DFT results

| compound | space group | system | theory | remark | result | experimental value |
|---|---|---|---|---|---|---|
| orthorhombic LaTiGe2 | Cmcm, orthorhombic | - | SevenNet-l3i5 (machine-learned potential) | - | volume 22.1 Å³/atom | - |
| tetragonal SiC | I-4m2, tetragonal | Bi_{Si} center, 1-in-16 doping, with +0.5% equibiaxial strain parallel to (001) | LDA | doubtful: it includes the strain energy of another functional's geometry | substitution energy 5.90 eV | - |
| rhombohedral TiTaCN | R3m, rhombohedral | (11-20) slab, slab thickness = 4.6 Å | PBEsol | - | surface energy 3.38 J/m2 | - |
| beta-PbO | Pbcm | sheet, 3 layers | r²SCAN+rVV10 | - | electron affinity 2.37 eV | - |
| rhombohedral GeSb2Se2Te2 | R3m, rhombohedral | nanosheet, 1 monolayer | rev-vdW-DF2 | - | mean distance to the nearest neighbour 2.868 Å; height between the outermost atoms 10.77 Å; lattice constant a 4.123 Å | - |
| GaAl3O6 | R3 | neutral H interstitial, 40-atom cell | PBEsol | - | largest shift of a host atom 0.228 Å | - |
| orthorhombic InGa2Al2As5 | Imm2, orthorhombic | - | PET-OMAD-S (machine-learned potential) | - | volume 23.8 Å³/atom | - |
| TaMoS4 | - | nanosheet | PBEsol | - | lattice constant a 3.233 Å; lattice constant b 5.608 Å; height between the outermost atoms 3.112 Å | - |
| cubic ordered Si0.375Ge0.625 | P-43m, cubic | - | GFN1-xTB (tight binding) | - | shear modulus (Hill average) 37.49 GPa; Young's modulus (Hill average) 96.22 GPa; energy of mixing from Si and Ge in the Fd-3m structure -46.40 meV/atom; Poisson's ratio (Hill average) 0.283; Vickers hardness (empirical estimate) 5.662 GPa; longitudinal speed of sound in a polycrystal 5.591 km/s | - |
| cubic La3GdPt4Bi4 | P-43m, cubic | - | PBE | - | volume 27.7 Å³/atom | - |
| Li4ZnCdCl8 | F-43m | - | PBE+D3 | - | bulk modulus 34 GPa | - |
| cubic FeW3 | Fm-3m, cubic | (110) slab, slab thickness = 6.5 Å | PBEsol | - | net moment 0.37 μB/atom | - |
| monoclinic CoPtNiAl3 | C2/m, monoclinic | Ir_{Pt} center, 1 out of 4 | PBE | - | substitution energy 0.13 eV | - |
| tetragonal MgGaN | P4/nmm, tetragonal | neutral Ga_{Mg} center, 24 atoms/cell | PBEsol | doubtful | density of states within about 0.4 eV of the Fermi level 0.113 states/eV per atom | - |
| PbSnSSe | Pmm2 | - | PBE | - | bulk modulus 40 GPa | - |
| monoclinic TaNb2C3 | P2/m, monoclinic | neutral H_{i} center, 24 atoms/cell | PBE | - | density of states within about 0.4 eV of the Fermi level 0.307 states/eV per atom | - |
| MnGa | - | film with its surfaces parallel to the (110) planes, around 9 Å thick, {100} surface in the parent cubic setting, substitutional Sn on the outermost Ga sites | LDA | - | density of states within about 0.2 eV of the Fermi level 0.618 states/eV per atom; spin polarisation near the Fermi level -23.71 %; largest spin moment on one atom 2.402 μB | - |
| WC-type VN | P-6m2, hexagonal | - | PBEsol | - | volume 8.3 Å³/atom | VN (Fm-3m): volume = 8.77 Å³/atom (diffraction) |
| hexagonal ordered Mg0.25Zn0.75Te | P6_3mc, hexagonal | - | HSE06@PBE | - | calculated band gap 2.09 eV | Mg0.25Zn0.75Te (alloy, F-43m): band gap = 2.4 eV (UV-vis-NIR transmittance) |
| Fe2P-type Pd2Ge | - | (10-10) slab, slab thickness = 5.8 Å | rev-vdW-DF2 | doubtful: it includes the strain energy of another functional's geometry | surface energy 1.48 J/m2 | - |
| trigonal CoZnOS | P3m1, trigonal | (11-20) slab, slab thickness = 3.4 Å | LDA | - | density of states within about 0.2 eV of the Fermi level 0.989 states/eV per atom; spin polarisation near the Fermi level -67.09 %; largest spin moment on one atom 2.198 μB | - |
| CdO | - | (001) film, about 12 Å thick, with Zn for the outermost Cd | r2SCAN | - | ionization energy 6.04 eV | - |
| BiSb | - | (11-20) film, about 9 Å thick, with Sn for the outermost Sb | PBEsol | - | work function 4.16 eV | - |
| Al2InGa3Sb6 | P31m | (10-10) surface, 13.1 Å film | r2SCAN | - | electron affinity 3.94 eV | - |
| monoclinic Zn3Ti2Ge3 | C2/m, monoclinic | - | PBEsol | - | lattice constant a 9.392 Å; lattice constant b 3.731 Å; lattice constant c 7.462 Å; β of the conventional cell 112.4 ° | - |
| SnGe7 | I-42m | Al substituting for Sn, 1 in 4 | PBE | - | lattice constant a 5.847 Å; lattice constant c 11.73 Å; mean distance from the doped site to its 4 nearest neighbours 2.510 Å; change in volume per atom -1.210 % | - |
| As2Se3 | - | sheet | PBEsol | - | calculated band gap 1.37 eV | - |
| WMoN2 | Pmm2 | (110) surface, 9.1 Å film | LDA | doubtful: it includes the strain energy of another functional's geometry | surface energy 2.40 J/m2 | - |
| hexagonal ordered In0.5Ga0.5Se | P6_3mc, hexagonal | nanosheet, 1 monolayer | HSE06@PBE | - | calculated band gap 2.39 eV | - |
| trigonal W2Cr2PN3 | P3m1, trigonal | - | PET-OMat-S (machine-learned potential) | - | elastic constant C44 157.0 GPa; highest zone-centre vibration of the computed cell 532.5 cm⁻¹; energy of mixing from WCrN2 and WCrP2 in the P3m1 structure 102.5 meV/atom; Poisson's ratio (Hill average) 0.223; longitudinal speed of sound in a polycrystal 6.399 km/s; transverse speed of sound in a polycrystal 3.821 km/s | - |
| ThCu2 | P6/mmm | neutral Ar interstitial, 36-atom cell | r2SCAN | - | largest shift of a host atom 1.551 Å | - |
| Li2CaSiO4 | I-42m | (100) surface, 5.0 Å film | rigid-ion Morse (force field) | - | surface energy 1.19 J/m2 | - |